{"formula": "lead tin vanadium telluride (Pb4Sn11VTe16)", "sg": "Cm, monoclinic", "xc": "r²SCAN+rVV10", "mean atomic volume [Å³ per atom]": 31.9}
{"formula": "CaMoO3", "sg": "Pnma", "experiment": "volume 11.84 Å³/atom (diffraction)", "xc": "r²SCAN", "mean atomic volume [Å³ per atom]": 11.8}
{"formula": "NiIrGe2", "sg": "Pmc21", "xc": "r²SCAN", "mean atomic volume [Å³ per atom]": 14.5}
{"formula": "palladium boride (Pd7B3)", "sg": "P63mc, hexagonal", "xc": "PBEsol", "mean atomic volume [Å³ per atom]": 12.0}